Calculated properties

crystal, symmetry, case, functional, remark, result, measured
Al3InS6, R3, -, MS1, -, volume 18.5 Å³/atom, -
epsilon-TiO, -, +4.5% biaxial strain in the (0001) plane, PBEsol, -, volume 10.7 Å³/atom, unstrained TiO (Fm-3m): volume 9.89 Å³/atom (diffraction)
ordered Ba0.25Sr0.75IBr, No. 6, -, r2SCAN+D3(BJ), -, mean electronic relative permittivity 3.845; long-wavelength refractive index (mean over directions) 1.961, -
VNb2Ti, No. 216, -, PBEsol, -, formation energy 0.08 eV/atom, -
B2 CuPd, No. 221, -, r²SCAN, -, volume 13.2 Å³/atom, volume 13.34 Å³/atom (diffraction)
TeO2, No. 43, "+2% uniaxial strain along [010], other dimensions held", HSE06, -, "calculated smallest direct gap 5.142 eV; energy relative to the unstrained cell 2.538 meV/atom; uniaxial stress, positive in tension 2.812 GPa", "unstrained TeO2 (alpha-TeO2 (paratellurite), P41212): smallest direct gap 3.79 eV (powder, diffuse reflectance spectroscopy)"
ordered AlP0.5As0.5, No. 156, -, PBEsol, -, static dielectric constant 11.0, -
In2ScYN4, No. 12, -1.2% biaxial strain in the (001) plane, DD-PBE0, -, calculated band gap 2.80 eV, -
Ag3Pt, No. 221, +2% biaxial strain in the (111) plane, HSE12s, without LO-TO splitting, highest zone-center phonon 165 cm-1, -
Ga2IrRuLa, No. 119, -, PBEsol, -, lowest optical phonon at the zone centre (negative if imaginary) 75.93 cm⁻¹; resistivity from phonons at 300 K (in the basal plane) 50.94 μΩ cm; resistivity from phonons at 300 K (along c) 39.70 μΩ cm; electron-phonon coupling constant λ 0.405; electrons' mean free path at 300 K 6.568 nm, -
AgTeF6, Fm-3m, -, HSE06, without LO-TO splitting, highest zone-center phonon 495 cm-1, -
AgIr2Cu, P4/mmm, on the lattice of RuIr2Cu, rev-vdW-DF2, -, density of states within about 0.2 eV of the Fermi level 1.543 states/eV per atom; mean Fermi velocity 3.045 10⁵ m/s, -
Sn2Se3, No. 12, -, r2SCAN+rVV10, -, volume 26.0 Å³/atom, -
In2Al3As4Bi, No. 160, -, PET-OMAD-S (machine-learned potential), without LO-TO splitting, highest zone-center phonon 350 cm-1, -
MoCrLa2O8, No. 5, "+3% uniaxial strain along [001], other dimensions held", AM05, -, magnetic moment 0.17 μB/atom, -
CuCoEr, No. 74, -, PBEsol, -, magnetic moment 1.05 μB/atom, -